Simulation summary

Q: What does LDA give for Ga5N2P2As in Imm2, no. 44?
A: The hole mass (harmonic mean over directions) is 0.169 m_e.

Task: estimate the r2SCAN+D3(BJ)-ATM result for chalcopyrite CuGaSe2 in I-42d.
Answer: volume 21.5 Å³ per atom
In the lab, CuGaSe2 (I-42d) shows a volume of 21.76 Å³/atom (293 K, diffraction).

Task: estimate the HSE06 result for Pb6CdTe7 in I4/mmm, no. 139.
Answer: volume 33.7 Å³ per atom

Task: estimate the HSE06 result for MgNbCu4 in F-43m.
Answer: volume 14.0 Å³ per atom

Q: What does LDA give for hexagonal lithium peroxide ((11-20)-plane biaxial strain: +1%)?
A: The mean electronic relative permittivity is 3.172 and the long-wavelength refractive index (mean over directions) is 1.781.

Q: What does rev-vdW-DF2 give for Ag2ZnGeTe4 in I-42m, no. 121?
A: The density of states within about 0.2 eV of the Fermi level is 0.216 states/eV per atom.

Task: estimate the r2SCAN result for TaCo in Pm-3m, no. 221 (remark: not the ground state).
Answer: density 13.76 g/cm³, mean distance to the nearest neighbour 2.659 Å, lattice constant a 3.071 Å and mean distance from the Ta site to its 8 nearest neighbours 2.659 Å

Q: What does PBEsol+DMFT give for Ta2NbAsP2 in Amm2, no. 38?
A: The largest lasting moment of a d shell in the paramagnet is 0.000 μB, the largest instantaneous moment of a d shell is 1.716 μB and the mass enhancement of the quasiparticles is 1.031.